Co$_{3}$Pt(100) surface (I4/mmm), film thickness 5.4 Å
functional: hybrid DFT (HSE06)
calculated band gap E$_{g}$: 0.0 eV

MnCrAlO$_{4}$ spinel (Imma), neutral manganese vacancy, supercell of 28 atoms
functional: hybrid DFT (HSE06)
calculated widest gap in the density of states around E$_{F}$: 2.748 eV
calculated occupied-unoccupied gap: 0.308 eV
M$_{tot}$ per cell: 5 Bohr magnetons
maximum site-projected spin moment: 4.242 Bohr magnetons

LaMnRhGe$_{2}$ (I$\bar{4}$m2), neutral manganese antisite on the rhodium site, 30-atom cell, chemical potentials of the pure elements
functional: DFT (r2SCAN)
remark: doubtful: it includes the strain energy of another functional's geometry
defect formation enthalpy ΔH$_{f}$: 1.6 eV

cesium manganese bromide(10$\bar{1}$0) surface (P6$_{3}$/mmc), film thickness 13.1 Å
functional: HISS
remark: not the ground state
net spin moment: 1.0 Bohr magnetons per atom

HfTiVS4Te2 (Cm)
functional: r2SCAN+D3(BJ)
net spin moment: 0.2 Bohr magnetons per atom

CoPtF$_{6}$ (R$\bar{3}$)
functional: DFT-PBEsol
volume: 12 Å^3/atom
expt.: volume 12.46 Å³/atom (diffraction)

FeB-type HfSi (Pnma), (001) surface, 7.8 Å film
functional: DFT-PBEsol
surface energy γ: 2.6 J/m^2

Pd3In2S2 (R-3m), O substituting for S, 1 in 8
functional: hybrid DFT (HSE06)
substitution energy E$_{sub}$: 0.3 eV

AuAgIn (P3m1), neutral gold vacancy (site 2 of 4), supercell of 48 atoms
functional: DFT-PBEsol
remark: doubtful
density of states N(E) averaged over approximately E$_{F}$ ± 0.4 eV: 0.292 states/eV per atom

Ba$_{3}$Ru$_{2}$O$_{7}$ (I4/mmm), chlorine dopant on an oxygen site (site 2 of 3), 7.14% Cl doping
functional: DFT (r2SCAN)
density of states N(E) averaged over approximately E$_{F}$ ± 0.4 eV: 0.255 states/eV per atom
spin polarization around the Fermi energy: -76.05 %
M$_{tot}$ per cell: 9.211 Bohr magnetons
maximum site-projected spin moment: 1.764 Bohr magnetons

hcp Ru (P63/mmc), Cu substituting for Ru, under +1.6% of biaxial strain in the (0001) plane, 4.17% Cu
functional: DFT-PBEsol
cell parameter a: 2.732 Å
c lattice constant: 4.199 Å
average distance from the dopant site to its 12 nearest neighbors: 2.685 Å
relative variation of the volume per atom: -0.242 %

Ga2Te5 (I4/m), Sc substituting for Te (3-fold site), 1 in 20
functional: r2SCAN+rVV10
M$_{tot}$ per cell: 1 Bohr magnetons
maximum site-projected spin moment: 0.298 Bohr magnetons

CuFeSb, film with its surfaces parallel to the (100) planes, t ≈ 8 Å, outermost Cu atoms replaced with Mn
functional: hybrid DFT (HSE06)
remark: doubtful
work function: 4.1 eV

dihafnium sulfide (P6$_{3}$/mmc)
functional: DFT (r2SCAN)
cell parameter a: 3.379 Å
c lattice constant: 11.76 Å
expt.: a = 3.37, c = 11.79 Å (X-ray diffraction)

Rb2LiAs (Cmcm)
functional: DFT-PBEsol
remark: doubtful
static ε$_{r}$: 13

NiAl8 (I4/mmm), Si substituting for Al (next to 11 Al and 1 Ni), 1 in 24
functional: DFT (r2SCAN)
remark: doubtful
substitution energy E$_{sub}$: 0.5 eV

NbNi2Sn (Fm-3m), Ga substituting for Sn, 1 in 8
functional: hybrid DFT (HSE06)
remark: doubtful: it includes the strain energy of another functional's geometry
substitution energy E$_{sub}$: -0.5 eV

K$_{2}$PtTeSe (C2/m)
functional: DFT (r2SCAN)
direction-averaged hole mass m$_{h}$ (harmonic mean): 1.343 m₀
energy relative to the composition-weighted average of K$_{2}$PtTe$_{2}$ and K$_{2}$PtSe$_{2}$ in their Immm forms: 16.58 meV atom⁻¹

MgPt5Ga (P4/mmm)
functional: optB88-vdW
density of states N(E) averaged over approximately E$_{F}$ ± 0.4 eV: 0.754 states/eV per atom

La$_{2}$SnI$_{2}$ (P$\bar{3}$m1)
functional: r2SCAN+D3(BJ)
volume: 41 Å^3/atom

Pd$_{4}$NiIn$_{5}$ (P4/mmm)
functional: PET-OMat-S (machine-learned potential)
remark: without LO-TO splitting
ω$_{max}$(Γ): 159 cm-1

FeCoNi$_{4}$(110) surface (Pmm2), film thickness 8.0 Å
functional: DFT (r2SCAN)
work function: 5.0 eV

CuAsO4 (I-4), neutral H interstitial, 24-atom cell, from the pure elements
functional: SCAN+rVV10
remark: doubtful: it includes the strain energy of another functional's geometry
defect formation enthalpy ΔH$_{f}$: -1.8 eV

MoVS$_{2}$Se$_{2}$ (P$\bar{6}$m2), bismuth dopant on a molybdenum site, 1 of 4 replaced
functional: HSE06+D3(BJ)
M$_{tot}$ per cell: 8.329 Bohr magnetons
maximum site-projected spin moment: 1.428 Bohr magnetons